First-principles data

formula & symmetry & case & method & remark & result & measured \\
\hline
wurtzite BeO & P63mc & neutral Be vacancy, 36-atom cell & PBEsol & - & calculated widest band gap in the vicinity of the Fermi level 6.993 eV; calculated energy gap between occupied and unoccupied states 0.000 eV & undoped BeO (wurtzite, P63mc): band gap 10.6 eV \\
corundum-type gallium oxide & - & neutral oxygen vacancy, simulation box of 40 atoms & PBE0@PBE & doubtful: the cell, or its vacuum, may be too small for this result & calculated widest band gap in the vicinity of the Fermi level 3.960 eV; calculated energy gap between occupied and unoccupied states 3.960 eV & undoped Ga2O3 (α, corundum, R-3c): band gap 5.1 eV \\
monoclinic In2Ga2N3As & #6 & neutral arsenic vacancy, simulation box of 32 atoms & RPBE & - & calculated widest band gap in the vicinity of the Fermi level 0.349 eV; calculated energy gap between occupied and unoccupied states 0.000 eV & - \\
Cs4F2ICl & P4/m & Se substituting for Cl, 1 in 4 & PBEsol & - & calculated widest band gap in the vicinity of the Fermi level 3.006 eV; calculated energy gap between occupied and unoccupied states 0.078 eV & - \\
rhombohedral Bi2FeAlO6 & #146 & - & HSE03 & - & calculated widest band gap in the vicinity of the Fermi level 2.813 eV; calculated energy gap between occupied and unoccupied states 2.813 eV; max. atomic spin moment ms 4.187 μB & - \\
zinc-blende aluminum nitride & - & neutral nitrogen vacancy, simulation box of 32 atoms & HSE06 & - & calculated widest band gap in the vicinity of the Fermi level 3.587 eV; calculated energy gap between occupied and unoccupied states 0.000 eV & undoped AlN (zincblende, F-43m): band gap 5.34 eV \\
monoclinic TiGe3Si2N8 & #6 & - & HSE06 & - & calculated widest band gap in the vicinity of the Fermi level 3.449 eV; calculated energy gap between occupied and unoccupied states 3.449 eV & - \\
Mg2Zn3O5 & R3m & - & PBEsol+D3(BJ) & - & calculated widest band gap in the vicinity of the Fermi level 1.456 eV; calculated energy gap between occupied and unoccupied states 1.456 eV & Zn0.6Mg0.4O (alloy, wurtzite, P63mc): optical gap 4.35 eV (film, 298 K, direct-gap plot, excitonic edge, barrier layer, optical transmittance) \\
trigonal ordered AlAs0.5P0.5 & #156 & - & r2SCAN & - & calculated widest band gap in the vicinity of the Fermi level 1.955 eV; calculated energy gap between occupied and unoccupied states 1.955 eV & - \\
monoclinic InCu7O4 & #12 & neutral oxygen vacancy (3-fold site), simulation box of 24 atoms & PBEsol & doubtful: the k-points may have missed a band edge, or a crossing of bands & calculated widest band gap in the vicinity of the Fermi level 0.261 eV; calculated energy gap between occupied and unoccupied states 0.261 eV & - \\
trigonal Sr2CaO3 & #164 & -2.4% biaxial strain in the (0001) plane ({111} of the parent cubic lattice) & r2SCAN0 & - & calculated widest band gap in the vicinity of the Fermi level 5.891 eV; calculated energy gap between occupied and unoccupied states 5.891 eV & - \\
Hf4SnGeSi2O16 & P-4m2 & neutral O vacancy (site 1 of 4), 24-atom cell & PBEsol & - & calculated widest band gap in the vicinity of the Fermi level 1.422 eV; calculated energy gap between occupied and unoccupied states 1.422 eV & - \\
tetragonal Cr2MnO4 & #141 & bismuth substitutional on manganese, 1/4 substitution & HSE06 & - & calculated widest band gap in the vicinity of the Fermi level 2.534 eV; calculated energy gap between occupied and unoccupied states 0.000 eV; total magnetic moment per cell 10 μB; max. atomic spin moment ms 4.452 μB & undoped Cr2MnO4 (Fd-3m): band gap 2.5 eV (single crystal, 10 K, optical conductivity onset from reflectivity) \\
orthorhombic lithium chromate(V) & #31 & fluorine substitutional on oxygen (site 2 of 3), x_F = 6.25% & r2SCANh & - & calculated widest band gap in the vicinity of the Fermi level 1.646 eV; calculated energy gap between occupied and unoccupied states 1.445 eV; max. atomic spin moment ms 1.835 μB & - \\
ε-indium monoselenide & - & bismuth substitutional on selenium (site 1 of 2), x_Bi = 6.25% & HSEsol & - & calculated widest band gap in the vicinity of the Fermi level 0.508 eV; calculated energy gap between occupied and unoccupied states 0.000 eV & undoped InSe (P-6m2): band gap 1.31 eV (4 K, near-band-edge photoluminescence peak) \\
rhombohedral Ti2Si3C5 & #160 & - & r2SCAN & - & calculated widest band gap in the vicinity of the Fermi level 1.429 eV; calculated energy gap between occupied and unoccupied states 1.429 eV & - \\
monoclinic ordered Si0.875Ge0.125 & #8 & neutral silicon-on-germanium antisite, simulation box of 32 atoms & optB88-vdW & - & calculated widest band gap in the vicinity of the Fermi level 0.475 eV; calculated energy gap between occupied and unoccupied states 0.475 eV & - \\
tetragonal ordered Sn0.125Si0.375Ge0.5 & #115 & neutral germanium-on-tin antisite, simulation box of 32 atoms & HSE06@PBE & - & calculated widest band gap in the vicinity of the Fermi level 0.752 eV; calculated energy gap between occupied and unoccupied states 0.752 eV & - \\
monoclinic ordered Sc0.25In0.25Al0.5N & #10 & neutral scandium-on-aluminum antisite (site 1 of 2), simulation box of 32 atoms & PBE & - & calculated widest band gap in the vicinity of the Fermi level 1.724 eV; calculated energy gap between occupied and unoccupied states 1.724 eV & - \\
monoclinic Cd2SeSO8 & #6 & - & PBE & - & calculated widest band gap in the vicinity of the Fermi level 2.245 eV; calculated energy gap between occupied and unoccupied states 2.245 eV & - \\
monoclinic ordered In0.25Ga0.5Al0.25As & #6 & neutral arsenic vacancy (next to 3 Ga and 1 In), simulation box of 32 atoms & HSE06 & doubtful & calculated widest band gap in the vicinity of the Fermi level 0.790 eV; total magnetic moment per cell 1 μB & - \\
orthorhombic ordered Sn0.25Ge0.75O2 & #65 & neutral oxygen vacancy (site 2 of 3), simulation box of 24 atoms & PBE & - & calculated widest band gap in the vicinity of the Fermi level 1.407 eV; calculated energy gap between occupied and unoccupied states 1.407 eV & - \\
α-calcium fluoride & - & - & PBEsol & - & calculated widest band gap in the vicinity of the Fermi level 7.205 eV; calculated energy gap between occupied and unoccupied states 7.205 eV & band gap 12.2 eV \\
trigonal ordered WS0.25Se1.75 & #156 & bismuth substitutional on selenium (site 2 of 7), 1/21 substitution & HSE06 & doubtful: the moment doesn't fit the electron count, so bands are partly filled on this k-mesh & calculated widest band gap in the vicinity of the Fermi level 0.545 eV; calculated energy gap between occupied and unoccupied states 0.000 eV; total magnetic moment per cell 0.500 μB; max. atomic spin moment ms 0.155 μB & - \\
cubic gallium nitride & - & sulfur substitutional on nitrogen, 1/16 substitution & RPBE & - & calculated widest band gap in the vicinity of the Fermi level 1.604 eV; calculated energy gap between occupied and unoccupied states 0.000 eV & undoped GaN (cubic, F-43m): band gap 3.3 eV \\
HfSi2N4 & Pm & - & HSEsol & - & calculated widest band gap in the vicinity of the Fermi level 3.539 eV; calculated energy gap between occupied and unoccupied states 3.539 eV & - \\
trigonal Cd2ZnS3 & #156 & mercury substitutional on cadmium (site 1 of 2), 1/8 substitution & HSE06@PBE & - & calculated widest band gap in the vicinity of the Fermi level 1.928 eV; calculated energy gap between occupied and unoccupied states 1.928 eV & - \\
BaSrTiZrO6 & F-43m & N substituting for O, 16.7% N & LAK & - & calculated widest band gap in the vicinity of the Fermi level 0.605 eV; calculated energy gap between occupied and unoccupied states 0.058 eV & - \\
hafnium diselenide & - & neutral hafnium vacancy in a sheet, biaxial strain ε∥ = +1%, cell size 36 atoms & HSE06 & doubtful: a hybrid seldom loses a moment, so this one has probably kept a false state from its start & calculated widest band gap in the vicinity of the Fermi level 1.272 eV; calculated energy gap between occupied and unoccupied states 0.000 eV; total magnetic moment per cell 0.000 μB; max. atomic spin moment ms 0.000 μB & - \\
orthorhombic HInO2 & #31 & neutral oxygen vacancy (site 2 of 2), simulation box of 32 atoms & HSE06+D3(BJ) & - & calculated widest band gap in the vicinity of the Fermi level 2.521 eV; calculated energy gap between occupied and unoccupied states 2.521 eV & HInO2 (Pmn21): optical gap 3.7 eV (at an unstated temperature, by diffuse reflectance, on a powder) \\
trigonal ordered W0.5Mo0.5Se1.5Te0.5 & #156 & neutral selenium-on-tellurium antisite, simulation box of 24 atoms & PBEsol & - & calculated widest band gap in the vicinity of the Fermi level 0.642 eV; calculated energy gap between occupied and unoccupied states 0.642 eV & - \\
Na4CuPdF8 & P-1 & neutral F vacancy (site 3 of 4), 28-atom cell & HSE06 & doubtful & calculated widest band gap in the vicinity of the Fermi level 2.509 eV & - \\